First-principles data

| formula | space group | case | method | remark | result | measured |
|---|---|---|---|---|---|---|
| (100) BaInP surface | No. 62 | 7.6 Å film | PBEsol | - | surface energy γ 0.79 J m⁻² | - |
| delta-AuSn | - | iridium-for-tin substitution, 1 in 16 | PBEsol | - | D(E) averaged from about 0.4 eV below to about 0.4 eV above E<sub>F</sub> 0.409 states/eV per atom | - |
| FePd2Ni5 | I4/mmm | (100) surface, 5.5 Å film | PBEsol | - | D(E) averaged from about 0.2 eV below to about 0.2 eV above E<sub>F</sub> 1.227 states/eV per atom; DOS spin polarization near E<sub>F</sub> -66.54 %; maximum spin magnetic moment on a single atom 3.020 μB | - |
| Pt9Ag5Au | Cm | - | SOGGA | - | D(E) averaged from about 0.4 eV below to about 0.4 eV above E<sub>F</sub> 0.852 states/eV per atom | - |
| Ga<sub>5</sub>Ni | No. 140 | platinum-for-nickel substitution, 1 in 4 | r2SCAN+rVV10 | - | ΔE<sub>sub</sub> -0.80 eV | - |
| monoclinic Al2SeSTe | No. 9 | - | MS-PBEl | doubtful: it includes the strain energy of another functional's geometry | formation energy per atom -0.84 eV/atom | - |
| Cu3Au-type Ir<sub>3</sub>Ti | - | indium-for-iridium substitution, 1 in 24 | r2SCAN | - | a 3.867 Å; average distance from the dopant site to its 12 nearest neighbors 2.798 Å; ΔV/V (per-atom volumes) 1.206 % | - |
| UBi2 | P4/nmm | - | PBEsol | not the ground state | a 4.411 Å; lattice parameter c 8.791 Å | a = 4.445, c = 8.908 Å (X-ray powder diffraction) |